DFT results

According to HSE06 hybrid DFT, ordered PbSe₀.₂₅Te₀.₇₅ (space group No. 166) (uniaxial strain ∥ [112̄0]: +3%, transverse dimensions constant) has a calculated E_gap of 1.11 eV.
Measurements on Mn1 P1 S3 (C2/m) find an ordered moment of 4.43 μB (monoclinic layered, antiferromagnetic, for Mn, neutron powder diffraction). According to DFT (PBE), Mn1 P1 S3 (space group No. 12) has a maximum site-projected spin moment of 4.131 μB.
According to DFT (PBEsol), Ge1 Si2 (space group No. 156) (uniaxial strain ε = +2% along [0001]) has an average volume per atom of 21.1 Å^3/atom.
At the r2SCAN+D4 level, Bi2 O2 S1 (space group No. 139) shows an average volume per atom of 17.5 Å^3/atom.